Computed values

crystal; space group; system; experimental value; method; remark; result
HfNb3C2N2; P-6m2; -; -; DFT (PBE); -; calculated band gap 0.00 eV
Mo4Cr4CN7; P3m1, #156; +2.4% (0001) biaxial strain; -; DFT (PBE); doubtful; volume 9.5 Å³ per atom
In4SbN3; P-43m, #215; -; -; r²SCAN+D3(BJ)-ATM; -; energy of formation 0.20 eV per atom
Al4AsSb3; R3m; -; -; PBE+SOC; doubtful: the gap is so narrow that the bands may be inverted; hole mass (harmonic mean over directions) 0.158 m_e
NbSSe; -; sheet, -3% in-plane biaxial strain; -; DFT (PBEsol); doubtful; work function 5.54 eV
rock-salt hafnium monocarbide; Fm-3m, #225; under uniaxial strain of +0.5% in the [001] direction; -; SevenNet-l3i5 (machine-learned potential); -; "energy relative to the unstrained cell 0.439 meV/atom; uniaxial stress, positive in tension 2.218 GPa"
AgCaLaTeO6; F-43m, #216; -; -; r2SCAN meta-GGA; -; "density 6.052 g/cm³; mean distance to the nearest neighbour 2.139 Å; lattice constant a 8.244 Å; mean distance from the Ca site to its 12 nearest neighbours 2.919 Å"
Ga3Al3PAs5; P3m1; -; -; DFT-LDA; -; volume 21.9 Å³ per atom
cubic K2ReBr6; Fm-3m; +1% biaxial strain in the (111) plane; unstrained K2ReBr6 (Fm-3m): volume = 31.65 Å³/atom (diffraction); MACE-MPA-0 (machine-learned potential); not the ground state; volume 34.7 Å³ per atom
Sr2ZrSnO6; I4/m, #87; +1% (110) biaxial strain; -; DFT (PBE); -; calculated smallest direct gap 3.455 eV
In3P2As; P3m1, #156; -; -; GFN1-xTB (tight binding); -; volume 27.0 Å³ per atom
AlB5N3P3; Amm2, #38; -; -; DFT-LDA; -; calculated band gap 0.00 eV
ordered Ge1.5Si1.5N4; R-3m, #166; +1% (0001) biaxial strain; -; PBE+D3(BJ); -; volume 9.4 Å³ per atom
GeSn3Si2N8; C2, #5; -; -; DFT (PBEsol); -; volume 12.3 Å³ per atom
Al8AsP3Sb4; R3m; at 3 GPa; -; DFT (PBEsol); -; calculated band gap 0.24 eV
GaBP2; R3m, #160; -; -; SCAN; -; mean electron mass 0.37 electron masses
ordered Sc0.5Al0.5N; R-3m, #166; -; -; r2SCAN meta-GGA; -; calculated band gap 0.88 eV
cubic cadmium(II) fluoride; -; -; electronic permittivity = 2.4, refractive index = 1.56 (at 589 nm, 298 K); DFT (PBE); -; "lowest optical phonon at the zone centre (negative if imaginary) 193.1 cm⁻¹; mean electronic relative permittivity 2.860; long-wavelength refractive index (mean over directions) 1.691; birefringence (extraordinary less ordinary index) 0.000"
Ge4S2SeTe; Pm, #6; -2% (001) biaxial strain; -; rev-vdW-DF2; -; "energy relative to the unstrained cell 6.036 meV/atom; mean in-plane stress, positive in tension -2.055 GPa"
Cd5HgS2Se4; P3m1, #156; -; -; Stillinger-Weber (force field); -; volume 26.8 Å³ per atom
Zr2Ni2In; P4/mbm, #127; -; -; DFT-LDA; doubtful: it includes the strain energy of another functional's geometry; energy of formation -0.58 eV per atom
Hf4CN3; Cmmm, #65; under uniaxial strain of +0.75% in the [010] direction; -; DFT (PBEsol); -; "longest distance from N to its first shell of neighbours 2.299 Å; mean transverse strain -0.119 %"
VO2 (vanadium dioxide); -; sheet, constrained to the NbO2 lattice; -; DFT (PBEsol); -; net moment 0.20 μB per atom
MgHgZnTe3; P3m1, #156; -1.5% (0001) biaxial strain; -; DFT (PBE); -; strain normal to the (0001) plane 1.065 %